Simulation summary

KZnP (P6_3/mmc, no. 194) / r2SCAN+rVV10 / atomic volume 23.7 Å³/atom; vs measured: volume = 24.48 Å³/atom (diffraction)
Na2GeS3 (P21/c) / DFT (r2SCAN) / net magnetization 0.00 μ_B/atom
Tb5Fe12Sb7 (P4/mmm, no. 123) / DFT (r2SCAN) / shear modulus 40 GPa / Young's modulus (Y) 103 GPa
NaZnSnSb (P2_1, no. 4) / DFT (r2SCAN) / calculated bandgap energy 0.12 eV